{"formula": "defect chalcopyrite HgGa2S4", "sg": "I-4", "xc": "r2SCAN+D3(BJ)", "computed VBM–CBM gap [eV]": 2.2, "experiment": "band gap 2.84 eV"}
{"formula": "tin disulfide (SnS2)", "case": "free-standing 2D crystal, two layers, parallel, S over a deeper S", "xc": "r²SCAN", "computed VBM–CBM gap [eV]": 1.8}
{"formula": "InGaAl2P4", "sg": "P-4m2", "case": "1 + 1 superlattice", "xc": "GW (G0W0@PBEsol)", "computed VBM–CBM gap [eV]": 2.2}
{"formula": "ordered HgSe0.5Te0.5", "sg": "P3m1", "xc": "DFT-LDA", "computed VBM–CBM gap [eV]": 0.0}
{"formula": "LaBiTe2F2", "sg": "P3m1", "case": "1 + 1 superlattice", "xc": "GW (G0W0@PBE)", "remark": "doubtful: differences from other cells or methods may come from unequal k-meshes, smearings or other settings", "computed VBM–CBM gap [eV]": 1.9}
{"formula": "LaPtSi", "sg": "I4_1md", "xc": "GGA-PBE", "computed VBM–CBM gap [eV]": 0.0, "experiment": "band gap 0 eV (tI12, a metal, no gap)"}
{"formula": "magnesium chloride (MgCl2)", "case": "free-standing 2D crystal, two layers, parallel, Cl over Mg", "xc": "HSEsol", "computed VBM–CBM gap [eV]": 7.2}
{"formula": "InScSTe2", "case": "free-standing 2D crystal", "xc": "HSEsol", "computed VBM–CBM gap [eV]": 0.7}
{"formula": "NbMoSe2S2", "sg": "P-6m2", "case": "4 + 4 superlattice", "xc": "GFN1-xTB (tight binding)", "remark": "doubtful: it relaxed to a cell whose proportions differ from the given one's by over 8%", "computed VBM–CBM gap [eV]": 0.0}
{"formula": "SnGeSTe", "sg": "P4mm", "xc": "PBE0@PBE", "computed VBM–CBM gap [eV]": 0.7}
{"formula": "In3AsSb2", "sg": "P3m1", "xc": "rVV10", "computed VBM–CBM gap [eV]": 0.0}
{"formula": "MnP-type PtGe", "sg": "Pnma", "xc": "optB88-vdW", "computed VBM–CBM gap [eV]": 0.0, "experiment": "band gap 0 eV (a metal, no gap)"}
{"formula": "Hf2ZrCB2", "sg": "P3m1", "xc": "GGA-PBE", "computed VBM–CBM gap [eV]": 0.0}
{"formula": "MoWSi2C4", "sg": "P3m1", "case": "1 + 1 superlattice", "xc": "WC", "computed VBM–CBM gap [eV]": 0.0}
{"formula": "tetragonal perovskite lead titanate", "xc": "HSE03", "computed VBM–CBM gap [eV]": 2.9}
{"formula": "Ge4SSe3", "sg": "Pm", "xc": "rev-vdW-DF2", "computed VBM–CBM gap [eV]": 0.8, "experiment": "GeS0.25Se0.75 (alloy, Pnma): band gap 1.27 eV (nanostructure, diffuse reflectance)"}